Os2YSi2 (I4/mmm)
functional: r²SCAN+rVV10
mass per unit volume: 10.53 g cm⁻³
energy above the convex hull of competing phases: -94 meV atom⁻¹
total DOS at the Fermi energy: 0.53 per eV per atom

RbLiPtTe2 (P21/m)
functional: r²SCAN+rVV10
net spin moment: 0.0 μ_B/atom

Sr5PdCd2 (Fmmm)
functional: r2SCAN
site magnetic moment (max.): 0.08 Bohr magnetons
magnetisation μ_0M: 0.01 T
absolute spin polarisation at the Fermi level: 6 %
magnetic energy difference ΔE = E_other − E_FM (lowest-energy other order): 16.4 meV per magnetic atom

L12 Ir3Sc
functional: r2SCAN
B_0: 265 GPa

BeMgO2 (P3_121)
functional: r2SCAN
B_0: 170 GPa

Re2Ni2Ir (Cmcm)
functional: r2SCAN
G-modulus: 144 GPa
modulus of elasticity: 378 GPa

CsSH (I4/m)
functional: r²SCANh
net spin moment: 0.0 μ_B/atom

Ta2BaCsS6 (Cm)
functional: HSE06
computed min. direct gap: 0.99 eV

Hg6B8O15 (C2/c)
functional: r²SCAN+rVV10
mass per unit volume: 6.49 g cm⁻³
energy above the convex hull of competing phases: 35 meV atom⁻¹
E_coh: 5.23 eV atom⁻¹

Ag7MnO2 (R-3m)
functional: r2SCAN
site magnetic moment (max.): 2.91 Bohr magnetons
magnetisation μ_0M: 0.00 T
absolute spin polarisation at the Fermi level: 0.0 %
magnetic energy difference ΔE = E_other − E_FM (lowest-energy other order): -51 meV per magnetic atom

Li7AsSe2 (I4/mmm)
functional: evGW0 from PBE
minimum vertical QP gap in eigenvalue-only self-consistent GW with fixed W (evGW0): 3.45 eV

LaB2N3 (Cm)
functional: r2SCAN
mass per unit volume: 4.93 g cm⁻³
E_coh: 6.60 eV atom⁻¹

TlF (Fm-3m)
functional: r²SCAN+rVV10
mass per unit volume: 8.86 g cm⁻³
E_coh: 3.44 eV atom⁻¹
observed: TlF (Pbcm): density 8.23 g/cm³ (277 K), cohesive energy 582 kJ/mol (heats of formation)

cubic Rb2TeBr6
functional: rev-vdW-DF2
mass per unit volume: 4.17 g cm⁻³
energy above the convex hull of competing phases: -80 meV atom⁻¹

LaCrOSe2 (Pnma)
functional: PBE
site magnetic moment (max.): 2.41 Bohr magnetons
magnetisation μ_0M: 0.36 T
magnetic energy difference ΔE = E_other − E_FM (lowest-energy other order): 2 meV per magnetic atom

NiCaCs2F6 (Fm-3m)
functional: r2SCAN
mean atomic volume: 16 A^3/atom

NbRuPd2 (P4/mmm)
functional: r2SCAN
B_0: 241 GPa

Ta3W4Al (Imm2)
functional: PBE
mean atomic volume: 17 A^3/atom

Cu2O3 (P2_1/m)
functional: HSE06
computed band-gap energy: 1.1 eV

Cr2Ni3O6 (C2/m)
functional: r²SCAN+U
mean atomic volume: 10 A^3/atom

Pb3La5N (I4/mcm)
functional: PBE
mean atomic volume: 32 A^3/atom

PtNiFe2N (P4/mmm)
functional: r2SCAN
μ₀H_A (r²SCAN): 7.9 T
r2SCAN-calculated hardness parameter √(K/(μ₀M_s²)): 1.70
BH_max limit from the r2SCAN functional: 375 kJ/m³
magnetisation μ_0M computed with the r²SCAN functional: 1.37 T

Th2Mn2I (Cmcm)
functional: r2SCAN
mean atomic volume: 27 A^3/atom

AlSb (I-43d)
functional: r²SCAN+rVV10
mean atomic volume: 28 A^3/atom
observed: AlSb (F-43m): volume 28.86 Å³/atom (diffraction)